Simulation summary

compound & space group & case & functional & remark & IP [eV] & lab value \\
\hline
ordered PbS$_{0.5}$Se$_{0.5}$ (11$\bar{2}$0) surface & R$\bar{3}$m & thickness t = 8.5 Å & WC & - & 4.67 & - \\
N-melilite La$_2$Si$_3$N$_4$O$_3$ (100) surface & - & thickness t = 3.9 Å & DFT (PBEsol) & - & 4.54 & - \\
In2GaAlP4 & Cm & (010) surface, 10.0 Å film & DFT (LDA) & - & 5.56 & - \\
ordered AlTe$_{0.5}$Se$_{0.5}$ & - & substitutional bismuth impurity at the selenium site ($\mathrm{Bi_{Se}}$) in a sheet, substituted fraction x = 1/9 & PBE0@PBE & doubtful & 5.84 & - \\
wulfenite (lead molybdate) & - & (001) surface, thickness t = 12.0 Å & r2SCAN+rVV10 & - & 7.20 & - \\
Mg$_2$SnS$_3$ (magnesium tin sulfide) & P$\bar{3}$m1 & (10$\bar{1}$0) surface, thickness t = 6.6 Å & DFT (PBEsol) & - & 5.70 & - \\
ordered BiSbSe$_{0.5}$S$_{0.5}$Te$_2$ & - & neutral tellurium monovacancy ($\mathrm{V_{Te}}$) (site 4 of 4) in a sheet, supercell size: 20 atoms & RPBE+D3 & doubtful & 5.19 & - \\
ilmenite magnesium metastannate (11$\bar{2}$0) surface & - & thickness t = 5.3 Å & hybrid DFT (HSE06) & - & 7.91 & - \\
Rb$_4$HCl$_3$ (110) surface & P4/mmm & thickness t = 16.2 Å & PBE0@PBE & - & 5.02 & - \\
hafnium oxide & - & (100)-oriented film, thickness ≈ 10 Å, S substituted for the outermost O & HSE06@PBE & - & 7.18 & - \\
InTeI & P2$_1$/c & 2D sheet, number of layers: 1 & PBE+D3(BJ) & - & 5.73 & - \\
ordered CuIn$_{0.5}$Ga$_{0.5}$O$_2$ (10$\bar{1}$0) surface & P$\bar{3}$m1 & thickness t = 13.6 Å & rSCAN & - & 5.11 & - \\
2H-tungsten disulfide & P6$_3$/mmc & 2D sheet, 5-layer slab & PW91 & - & 5.23 & WS2 (R3m): ionisation energy 5.74 eV (film, 1 layer) \\
Al$_3$PAs$_2$ (11$\bar{2}$0) surface & P3m1 & thickness t = 4.0 Å & optB88-vdW & - & 6.06 & - \\
HfS2 & - & sheet & optB88-vdW & - & 6.54 & - \\
α-lead fluoride (001) surface & - & thickness t = 7.6 Å & DFT (r2SCAN) & - & 6.70 & - \\
hafnium diselenide & - & 2D sheet & DFT (PBE) & - & 5.57 & - \\
magnesium sulfide (10$\bar{1}$0) surface & P6$_3$mc & thickness t = 3.5 Å & PBE0@PBE & - & 7.28 & - \\
CaAsTe3 & R-3 & sheet, 2 layers & HSE06@PBE & - & 5.90 & - \\
LiBGeO$_4$ (100) surface & I$\bar{4}$ & thickness t = 11.3 Å & DFT (PBE) & - & 7.18 & - \\
Ga$_3$PAs$_2$ (100) surface & I$\bar{4}$m2 & thickness t = 4.0 Å & HSE06@PBE & - & 5.63 & - \\
CsRbSiBrI5 & Imm2 & (010) surface, 7.9 Å film & MS2 & - & 5.87 & - \\
SnSe2 & - & neutral Sn vacancy in a sheet, under +0.5% of biaxial strain in its plane, 36-atom cell & DFT (PBEsol) & - & 5.68 & - \\
SnSb$_2$Te$_4$ & R$\bar{3}$m & 2D sheet, 2-layer slab & hybrid DFT (HSE06) & - & 4.83 & - \\